Calculations on orthorhombic iron tetraboride (-1.6% isotropic strain within the (100) plane) with DFT-PBEsol yield a cell volume per atom of 6.9 Å³/atom. In experiments on unstrained FeB4 (Pnnm), the volume is 7.28 Å³/atom (diffraction).